Computed values

Compound	Space group	Case	Functional	E_form [eV atom⁻¹]	lab value
SbB3O6	No. 9	-	DFT (PBE)	-2.12	-
M-YTaO4	No. 15	-	DFT (PBE)	-3.26	formation enthalpy = -2067 kJ/mol (powder, 298 K, oxide melt solution calorimetry)
Mn3Fe2B2	No. 38	-	r2SCAN meta-GGA	-0.15	-
MnGe2	No. 140	-	DFT (PBE)	-0.03	-
NaCo2O4	No. 12	-	r²SCAN+U	-1.32	-
In3GaP4	No. 6	-	HSE06 hybrid DFT	-0.36	-
KGaSn2Se6	No. 1	-	r²SCAN+rVV10	-0.69	-
ScZrS2	P63/mmc	no spin	r2SCAN meta-GGA	-1.92	-
VPd3B	No. 221	-	DFT (PBE)	0.00	-
RhSbO4	No. 113	-	r2SCAN meta-GGA	-1.30	-
high-pressure orthorhombic FeP4	-	-	r2SCAN meta-GGA	-0.33	-
PbHfO3	No. 62	-	r2SCAN meta-GGA	-2.67	-
CaBeSiO4	No. 82	-	HSE06 hybrid DFT	-2.96	-
TlAl2TeBr5	No. 2	-	HSEsol	-1.08	-
Y4Si2BrCl3	No. 156	-	HSEsol	-1.73	-
CaScFeGa6	No. 216	-	r2SCAN meta-GGA	-0.39	-
Fe3GaAs	No. 187	-	r2SCAN meta-GGA	0.05	-
RbCrF5	P4/m	-	r²SCAN+U	-2.86	-
BaCuScS3	No. 63	-	r²SCAN+rVV10	-1.92	-
Cs2Li3CrO4	No. 72	-	r2SCAN meta-GGA	-1.75	-
Na2MgMnSe4	P21/m	-	r2SCAN meta-GGA	-1.09	-
Tl3Ag5Te4	No. 6	-	DFT (PBE)	-0.15	-
BiVO4	No. 140	-	DFT (PBE)	-1.85	-
Mg(OH)2·H2O	No. 1	-	vdW-DF-cx	-1.46	-
Hf3Pt3Al2	No. 193	-	r2SCAN meta-GGA	-1.10	-
ThHfON2	No. 62	-	r2SCAN meta-GGA	-2.53	-
Pt5HgAs	P4/mmm	-	r2SCAN meta-GGA	-0.14	-
Mn9O8Cl2	P-4m2	-	r²SCAN+U	-1.88	-
MnFeGe2	No. 4	-	r2SCAN meta-GGA	0.02	-
TiW2Re2C4	No. 166	NM calculation	r2SCAN meta-GGA	-0.20	-
RuSb	P63/mmc	-	r2SCAN meta-GGA	-0.09	-
Na3Cu2(PO4)3	No. 15	-	r2SCAN meta-GGA	-1.92	-